Task: estimate the PBEsol result for InGa5P5As (space group No. 156).
Answer: polycrystalline transverse sound velocity 3.212 km/s and Debye temperature from elastic constants 382.6 K

Q: What does LDA give for Al5P2AsN2 (space group I-4m2) (at 1.5 GPa)?
A: The wavenumber of the lowest-lying optical phonon at the Brillouin zone centre (negative if imaginary) is 72.88 cm-1, the average ε∞ is 8.082, the polarization-averaged long-wavelength refractive index is 2.843 and the birefringence Δn (ne − no) is 0.098.

Task: estimate the HSE06 result for LiAg2SbS4 (space group I-4) (+0.5% uniaxial strain along [110]).
Answer: length of lattice vector c 11.19 Å, mass density 4.157 g/cc, average nearest-neighbour interatomic distance 2.421 Å, min. Sb–1NN distance 2.353 Å, distance from antimony to the furthest atom in its first coordination sphere 2.354 Å and strain averaged over the two transverse directions -0.164 %

Q: What does MACE-MPA-0 (machine-learned potential) give for MgZn5CdO7 (space group No. 8) (remark: without LO-TO splitting)?
A: The highest phonon wavenumber at q = 0 (without LO–TO splitting) is 542 cm-1.

Task: estimate the r2SCAN result for Zr2Ag3 (space group No. 129) (-1% (100) biaxial strain).
Answer: length of lattice vector c 15.48 Å, mass density 8.735 g/cc, average nearest-neighbour interatomic distance 2.898 Å, min. Ag–1NN distance 2.857 Å, distance from silver to the furthest atom in its first coordination sphere 3.572 Å and out-of-plane strain ε⊥ for the (100) orientation 1.625 %

Task: estimate the HSE06 result for LaCuAl (space group No. 189) (remark: doubtful: it includes the strain energy of another functional's geometry).
Answer: formation energy from the elements -0.41 eV per atom

Task: estimate the r2SCAN+rVV10 result for Al3As3Si3SeS2 (space group No. 157).
Answer: volume 23.1 Å^3/atom

Measurements on unstrained RuGe (B20 cubic, P213) find a band gap of 0.15 eV (ceramic, electrical resistivity).
Task: estimate the HSE06 result for B20 RuGe (space group P213) (-3% uniaxial strain along [001]) (remark: doubtful).
Answer: calculated smallest valence-to-conduction band gap at the same k-point 0.507 eV